Within r2SCAN+rVV10, SnZrK2Te4 (space group P2/c) is found to have a density of 4.88 g/cm³, an energy above competing phases of -23 meV/atom and a cohesive energy of 3.67 eV/atom.
ZrSiSb (space group P4/nmm) was studied in vdW-DF-cx, where its theoretical band gap equals 0.00 eV.
a (111)-oriented Al2RuLi surface (space group Fm-3m) was studied in PBEsol, where its surface energy equals 1.44 J/m².
CdAl2Te4 (space group Pmn21) was studied in r2SCAN+rVV10, where its formation energy equals -0.54 eV per atom.
Within r²SCAN, perovskite YLaO3 is found to have a formation energy of -3.76 eV per atom.
IrOs2W (space group P2/m) was studied in r²SCAN, where its formation energy equals -0.13 eV per atom.
Ti3MoTe3O2F16 (space group P1) was studied in HSE06, where its theoretical least direct gap equals 2.78 eV.
Within r2SCAN+U, Ga3FeO6 (space group P-1) is found to have a bulk modulus of 175 GPa.
Within r²SCAN, Mg15Te4Se11 (space group P21) is found to have a volume of 28.1 Å³ per atom.
Ni2Bi2O7 (space group Fd-3m) was studied in r²SCAN, where its volume equals 11.6 Å³ per atom.
Within r²SCAN, MnSi2 (space group P6222) (remark: the magnetic order is undecided) is found to have a magnetic moment of 0.33 μB per atom.
Within r²SCAN, Y7Pd2Au (space group Cmc21) is found to have a volume of 27.5 Å³ per atom.
The (011) surface of ZrNiH3 (space group Cmcm) (no spin) was studied in r²SCAN, where its surface energy equals 1.47 J/m².
In4Rh5Mg (space group C2/m) was studied in r²SCAN, where its formation energy equals -0.58 eV per atom.
Within r2SCAN+rVV10, CoCu2SiS4 (space group I-42m) is found to have a volume of 17.4 Å³ per atom. Experiment gives it a volume of 17.87 Å³/atom (diffraction).
Within r²SCAN, a (11-20)-oriented AlNdSrGeO6 surface (space group R3) is found to have a surface energy of 1.53 J/m².
orthorhombic Bi2SiO5 (space group Cmc21) was studied in r2SCAN+rVV10, where its magnetic moment equals 0.00 μB per atom.
Within r2SCAN+rVV10, MnBiSbSeS3 (space group Cmc21) is found to have an exfoliation energy of 29.6 meV/Å² and an exfoliation energy without the dispersion term of 13.3 meV/Å².
Within r2SCAN+rVV10, AlInF6 (space group P21/c) (NSP calculation) is found to have a density of 4.28 g/cm³ and a cohesive energy of 4.83 eV/atom.
Within r2SCAN+rVV10, averaged at 300 K, SnGaF7 (space group P21) is found to have a mean hole mass of 10.76 mₑ.
Zr4Ge2Bi (space group Cmce) was studied in r²SCAN, where its magnetic moment equals 0.00 μB per atom.
Within r²SCAN, Sc6WN8 (space group Fm-3m) is found to have a density of 5.29 g/cm³, an energy above competing phases of 38 meV/atom and a cohesive energy of 6.49 eV/atom.
Within r2SCAN+U+rVV10, Fe2O(NO3)4 (space group C2/c) is found to have a shear modulus of 12 GPa and a Young's modulus of 29 GPa.
Ba2Pd3PtTl2In2 (space group Pm) was studied in r²SCAN, where its magnetic moment equals 0.00 μB per atom.